Simulation summary

FeLaRuSi2 (No. 119) by DFT (PBEsol) → cell volume per atom 16.6 A^3/atom
C3H12AlN (R3m), at 2 GPa by HSE06+D3 (remark: doubtful: two programs disagree under rVV10) → ΔV/V_0 -12.91 %
Mo2Te6W (No. 12) by rev-vdW-DF2 (remark: doubtful: it includes the strain energy of another functional's geometry) → ΔE_f -0.03 eV per atom
CoNi4 (No. 139) by DFT (PBEsol) → volumetric mass density 9.418 g/cc, mean nearest-neighbor separation 2.437 Å, a-axis length 2.437 Å, c 17.44 Å, mean Co-site bond distance (CN = 12) 2.442 Å
C24H12Cl4N4O2S8 (No. 2) by r²SCAN+D4 → mean density of states in a window of roughly ±0.4 eV centred on E_F 0.078 states/eV per atom
AuPdSn4 (No. 123) by DFT (r2SCAN) → ΔE_f -0.19 eV per atom
Ag2Al9Cu4 (No. 2) by DFT-LDA (remark: doubtful: it includes the strain energy of another functional's geometry) → E − E(C2 ordering) -0.138 meV/atom
InNiPdSiSr (No. 28) by MACE-MPA-0 (machine-learned potential) → cell volume per atom 19.9 A^3/atom
Al4AsIn2PSb4 (No. 8), [001]–[010] shear strain: +1.12% by DFT (r2SCAN) → strain energy per atom 0.370 meV/atom, τ_shear 0.372 GPa
InNi4Sc (No. 216) by PET-OMat-S (machine-learned potential) → cell volume per atom 13.6 A^3/atom
Mn23C6 (Fm-3m) by CHGNet 0.3.0 (machine-learned potential) → cell volume per atom 9.8 A^3/atom; vs experiment: volume 10.25 Å³/atom (298 K, diffraction)
rammelsbergite (nickel diarsenide) (No. 58), biaxially strained by +1.5% in the (001) plane by DFT (r2SCAN) → calculated bandgap 0.00 eV; vs experiment: unstrained NiAs2 (β, rammelsbergite, marcasite type, Pnnm): band gap 0.05 eV (ceramic, thermal gap, approximate, from data at 400-500 K, resistivity vs temperature)
Ag7Tl (Fm-3m) by SCAN+rVV10 → ΔE_f 0.05 eV per atom
Hg4GeSTe4 (I4mm) by DFT (r2SCAN) → mean density of states in a window of roughly ±0.2 eV centred on E_F 0.353 states/eV per atom
Co2NiAl4 (R-3m) by hybrid DFT (HSE06) → lowest zone-center optical phonon frequency (negative if imaginary) 161.7 cm⁻¹
rhombohedral LaNiO3, +1.2% [1-100] uniaxial strain by DFT-LDA (remark: doubtful: the average over energy may be far from the value at the Fermi level itself, and can even change the other way) → mean density of states in a window of roughly ±0.2 eV centred on E_F 0.395 states/eV per atom
Ga7In2 (No. 162) by DFT (PBEsol) → cell volume per atom 19.9 A^3/atom
wakefieldite (yttrium vanadate), biaxially strained by -1% in the (100) plane by hybrid DFT (HSE06) → calculated bandgap 4.60 eV; vs experiment: unstrained YVO4 (I41/amd): band gap 3.8 eV
LaN2Ru (No. 152), cell parameters taken from LaFeN2 by DFT (PBEsol) → mean density of states in a window of roughly ±0.4 eV centred on E_F 0.625 states/eV per atom
Ag2Bi3Cu (No. 156) by DFT (PBEsol) → mean density of states in a window of roughly ±0.2 eV centred on E_F 0.348 states/eV per atom
Fe7Si (I4/mmm) by DFT (PBEsol) → mean density of states in a window of roughly ±0.2 eV centred on E_F 0.940 states/eV per atom, spin polarisation in the vicinity of the Fermi level 23.61 %, maximum spin magnetic moment on a single atom 2.246 μB
Al4MgY (No. 216), cell parameters taken from CaMgAl4 by DFT (r2SCAN) → incompressibility 70 GPa
LaN2OTa (No. 69), biaxially strained by -1.5% in the (001) plane by hybrid DFT (HSE06) (remark: doubtful) → CBM effective mass 0.30 m0
Cu3Li4 (No. 139) by DFT (r2SCAN) → ΔE_f 0.04 eV per atom
ordered Zr0.75Ti0.25Sb (No. 164) by mBEEF (remark: doubtful: it includes the strain energy of another functional's geometry) → E − E(P3m1 ordering) 2.827 meV/atom
Al2GaN4Y (No. 12) by TASK → directional harmonic mean hole mass ⟨1/m_h*⟩⁻¹ 0.524 m0
Se2Sn3Te4 (No. 187) by hybrid DFT (HSE06) (remark: doubtful: it includes the strain energy of another functional's geometry) → ΔE_f 0.01 eV per atom
Li2PS2SbSe2 (No. 6) by PET-MAD-S 1.6 (machine-learned potential) → incompressibility 29 GPa
Cl5Cs2In (No. 123) by vdW-DF2 → ΔE_f -1.83 eV per atom
Hf2S2Se4Ta (No. 156), -0.8% [0001] uniaxial strain by r²SCAN+rVV10 → cell volume per atom 23.0 A^3/atom
BiTe (F-43m) by WC (remark: doubtful: it includes the strain energy of another functional's geometry) → E − E_rocksalt 337.1 meV/atom
MnNi5Pt2 (No. 65) by MACE-MPA-0 (machine-learned potential) → arithmetic mean of the Voigt and Reuss shear moduli 91.73 GPa, Young's modulus E in the Hill approximation 238.6 GPa, Poisson's ratio (Voigt–Reuss–Hill average) 0.300, polycrystalline longitudinal elastic wave velocity v_l 5.132 km/s, polycrystalline shear wave velocity 2.741 km/s, elastic Debye temperature θ_D 392.2 K